Computed values

S2 Sn1 (space group P4_2/nmc) / r2SCAN / energy of formation: -0.40 eV per atom [experimental value: S2 Sn1 (P-3m1): formation enthalpy = -153.6 kJ/mol (298 K)]
Ag2 Cu7 O8 (space group C2/m) / r2SCAN / energy of formation: -0.61 eV per atom
Cr1 Mg1 N2 (space group R-3m) / HSE06 / calculated band gap: 0.00 eV
LiTlSnTe2 (space group P4/nmm) / r²SCAN+rVV10 / volume: 30.6 Å³ per atom
Ni2 O12 P2 Sr3 (space group C2/m) / r²SCAN+U / energy of formation: -2.42 eV per atom
F7 K1 W1 (space group R3) / PBEsol, harmonic / lowest optical phonon at Γ (negative if imaginary) by PBEsol: 5 cm⁻¹ / highest phonon at Γ without the LO shift by PBEsol: 690 cm⁻¹ / lowest phonon among the waves that double the cell (negative if imaginary) by PBEsol: -32 cm⁻¹ / most imaginary phonon (negative, or 0 if there is none) by PBEsol: -32 cm⁻¹ / top of the phonon spectrum by PBEsol: 692 cm⁻¹
calcite-type FeBO3 / r2SCAN / energy of formation: -2.12 eV per atom
NbSe2Br2 (space group C2/m) / HSE06 / calculated least direct gap: 1.78 eV
CsCrCl2F (space group P3121) / r2SCAN / calculated least direct gap: 1.08 eV
KCuZnTe2 (space group I-4m2) / PBE / density: 5.02 g/cm³ / energy above competing phases: 36 meV/atom / cohesive energy: 2.59 eV/atom [experimental value: KCuZnTe2 (tetragonal, I4/mmm): density = 5.172 g/cm³ (X-ray density)]
Al1 Sn7 Zn2 (space group P-1) / r2SCAN / volume: 29.7 Å³ per atom
As2 Ni1 Y2 (space group P6_3/mmc) / the learned potential PET-OMATPES, at its own relaxed structure and not DFT's / volume in a learned potential, at its own relaxed structure: 20.62 Å³ per atom / formation energy in a learned potential, at its own relaxed structures: -1.422 eV per atom / energy above rivals in a learned potential, at its own relaxed structures: 43 meV per atom
Li7 Sb2 (space group P-3m1) / PBE / density: 3.08 g/cm³ / energy above competing phases: 33 meV/atom / cohesive energy: 2.39 eV/atom / states at Fermi level: 0.15 per eV per atom
BaAg2GeSe4 (space group I222) / r2SCAN / calculated band gap: 0.50 eV [experimental value: band gap = 1.57 eV (298 K, diffuse reflectance)]
Au1 Na2 Rb1 Si4 (space group I4/mcm) / r²SCAN+rVV10 / calculated band gap: 0.00 eV
Cu4AsTe3 (space group Fmm2) / PBEsol / energy of formation: 0.02 eV per atom